At the DFT-PBEsol level, defect chalcopyrite cadmium indium telluride (pressurized to 3 GPa) shows a lowest zone-centre optic mode frequency (negative when imaginary) of 42.35 1/cm, a lattice thermal conductivity at 300 K, averaged over x, y and z of 2.139 W/m-K, a basal-plane (⊥ c) lattice thermal conductivity at T = 300 K of 2.239 W/m-K, a lattice thermal conductivity κL along c at 300 K of 1.938 W/m-K and a mean κ_lat of the monoisotopic crystal at T = 300 K of 2.162 W/m-K. Experiment gives CdIn2Te4 (I-4) at ambient pressure a thermal conductivity of 1.2 W/(m K) (300 K).
At the DFT-r2SCAN level, GaAlInP2Sb (#8) shows a density ρ of 4.388 g/cm³, a mean nearest-neighbour (NN) spacing of 2.465 Å, a lattice parameter along the a axis of 18.06 Å, a cell length b of 4.120 Å, a c-axis lattice parameter of 8.280 Å and a ∠(a, c) of the conventional cell of 103.9 degrees.
According to DD-r2SCANH, yttrium orthoaluminate (#156) (ε_biax = -1% in the (0001) plane) has a computed energy gap of 5.8 eV.
At the MACE-MPA-0 (machine-learned potential) level, ScIn2Ga2N5 (R3m) shows a volume of 14 Å³/atom.
At the CHGNet 0.3.0 (machine-learned potential) level, RhNaCs2F6 (#225) (ε_biax = +1.5% in the (001) plane) shows an energy relative to the unstrained structure of 1.010 meV/atom and a mean in-plane stress σ∥ (positive = tensile) of 0.598 GPa.
At the AM05 level, Zn2SSe (P3m1) (+0.75% uniaxial strain along [0001]) shows a volume of 21 Å³/atom.
At the DFT-PBEsol level, MgZnSc4O8 (R3m) shows a second-order elastic constant C33 of 243.6 GPa, a second-order elastic constant C44 of 56.84 GPa, a ν (Hill average) of 0.317, a polycrystalline P-wave velocity of 7.893 km/s, an aggregate shear-wave velocity VS of 4.090 km/s and a Debye temperature ΘD from the average sound velocity of 600.6 K.
At the DFT-r2SCAN level, Zn7S6Te (#44) shows a volume of 21 Å³/atom.
According to DFT-r2SCAN, rock-salt cadmium sulphide has a volume of 20 Å³/atom. In the lab, CdS (F-43m) shows a volume of 24.81 Å³/atom (diffraction).
According to rVV10, γ-indium monoselenide (#160) (+1.5% [1-100]/[0001] shear strain) (remark: doubtful: the gap is so narrow that the bands may be crossed or inverted) has a computed lowest direct band-gap energy E_dir of 0.077 eV. Experiment gives unstrained InSe (rhombohedral, R3m) a smallest direct gap of 1.35 eV.
According to DFT-HSE06, ScGaMgSe2Te2 (#5) (using the MgGaAlSe2Te2 cell parameters) has a computed energy gap of 1.9 eV.
According to r2SCAN+D3(BJ)-ATM, TaTlSr2O6 (#225) has a computed energy gap of 3.4 eV.
At the DFT-PBEsol level, FrTl2NbSe3S (Cm) (remark: doubtful) shows a conduction-band effective mass of 0.67 m0.
According to PBEsol+DMFT, CrCoF6 (#148) (using the CoWF6 cell parameters) has a largest screened d-shell local moment in the paramagnetic phase of 3.876 Bohr magnetons and a maximum short-time (τ = 0) d-shell moment of 3.892 Bohr magnetons.
At the DFT-r2SCAN level, Ca4Pd4ZnHg (C2/m) shows a lowest zone-centre optic mode frequency (negative when imaginary) of 44.36 1/cm.
According to DFT-r2SCAN, ordered Hf2In0.5Ga0.5 (#12) (remark: doubtful: it relaxed to a cell whose proportions differ from the given one's by over 8%) has a density of states within about 0.2 eV of the Fermi energy of 0.379 states/eV per atom.
At the DFT-r2SCAN level, Ir2CoScB2 (#66) shows a volume of 12 Å³/atom.
At the DFT-PBEsol level, AuLiCs2F6 (#139) (+2.25% [110]/[001] shear strain) shows an energy relative to the unstrained structure of 0.410 meV/atom and a shearing stress of 0.337 GPa.
At the r2SCAN+rVV10 level, Cd2MgF6 (#162) shows a hole effective mass mh* harmonically averaged over directions of 1.826 m0.
According to DFT-HSE06, ordered GaAs0.4Sb0.6 (#44) has a computed energy gap of 0.6 eV.
According to HSE06+D3(BJ), Zr3S5Te (#156) (under uniaxial strain of -1.5% in the [11-20] direction) has a volume of 22 Å³/atom.
At the DFT-PBEsol level, orthorhombic AgCNS (Pnnm) shows a volume of 20 Å³/atom. Measurements on it find a volume of 20.16 Å³/atom (diffraction).
According to DFT (LDA), AgY2Cd (#123) (remark: without LO-TO splitting) has an ω_max(Γ) of 161 1/cm.
According to r2SCAN+rVV10, Al3CoTa2 (#166) (pressurized to 5 GPa) has a volume of 14 Å³/atom.